First-principles data

PBEsol gives CsRb₂I₃ [P-3m1] a cell volume per atom of 51 Å3/atom.
HSE06 gives PdAlO₂ [R-3m] a cell volume per atom of 10 Å3/atom.
PET-OMat-S (machine-learned potential) predicts that RuSn₂ [I4/mcm] (-1.6% biaxial strain in the (100) plane) has a cell volume per atom of 20 Å3/atom. In the lab, unstrained RuSn2 (I4/mcm) shows a volume of 19.37 Å³/atom (diffraction).
PBEsol gives Sc2GeTe [P63/mmc] (+1.2% uniaxial strain along [11-20]) a cell volume per atom of 23 Å3/atom.
r2SCAN gives CdPtIn [F-43m] a cell volume per atom of 22 Å3/atom.
r2SCAN+SOC gives W₂NbSi₆ [Fmmm] a cell volume per atom of 14 Å3/atom.
r2SCAN predicts that Ba₂ZrSnO₆ [Fm-3m] has a cell volume per atom of 14 Å3/atom.
HSE06 predicts that W3TiC4 [Cmmm] has a cell volume per atom of 10 Å3/atom.
LDA gives Sc₃ZnO [Pm-3m] a cell volume per atom of 16 Å3/atom.
revTPSS gives Ag₃AuTeSe [R3] (+1.6% biaxial strain in the (0001) plane) a cell volume per atom of 24 Å3/atom.
PBEsol gives Mg₆SO₃Se₂ [P1] (+3% biaxial strain in the (100) plane) a cell volume per atom of 18 Å3/atom.
MS-B86bl gives TiTaV₂Ge₂ [P4mm] a cell volume per atom of 15 Å3/atom.